Computed values

Formula & Space group & Case & Theory & Remark & Result & experimental value \\
\hline
TiZrS$_{4}$ & P$\bar{6}$m2 & - & PBE+rVV10L & doubtful & DOS near E$_{F}$ (about ±0.2 eV) 0.307 states/eV per atom & - \\
RhAgSi$_{2}$ & Pmn2$_{1}$ & 6 GPa & PET-OMat-S (machine-learned potential) & - & V/N 14.7 Å^3/atom & - \\
SiO$_{2}$ & Imma & biaxially strained by +0.8% in the (100) plane & non-SCC DFTB (tight binding) & without LO-TO splitting & highest phonon wavenumber at q = 0 (without LO–TO splitting) 1235 cm^-1 & unstrained SiO2 (P42/mnm): highest zone-centre phonon = 966.2 cm⁻¹ (Raman) \\
Ba$_{2}$SbTaO$_{6}$ & Fm$\bar{3}$m & - & PW91 & - & heat of formation -2.66 eV per atom & - \\
Be$_{3}$HgO$_{4}$ & I$\bar{4}$2m & - & DFT-r2SCAN & - & heat of formation -2.03 eV per atom & - \\
c-HfO$_{2}$ & - & - & DFT-r2SCAN & doubtful: it includes the strain energy of another functional's geometry & energy difference ΔE with respect to the Pca21 phase 54.60 meV per atom & - \\
SnGeO4 & I41md & - & DFT-r2SCAN & - & theoretical direct gap E$_{g}$,dir 1.733 eV & - \\
GaAl$_{3}$As$_{4}$ & P2/m & biaxially strained by +2% in the (100) plane & GFN1-xTB (tight binding) & doubtful: it relaxed to a cell whose proportions differ from the given one's by over 8% & energy difference ΔE with respect to the unstrained lattice 6.011 meV per atom; ⟨σ$_{∥}$⟩ (tension positive) 2.635 GPa & - \\